alpha-Li6UO6: calculated and measured properties

Lattice constant c: calculated: PBEsol 7.359 Å | expt.: 7.383 Å (single crystal, X-ray diffraction)
Lattice constant a: calculated: PBEsol 8.351 Å | expt.: 8.381 Å; 8.381 Å (single crystal, X-ray diffraction)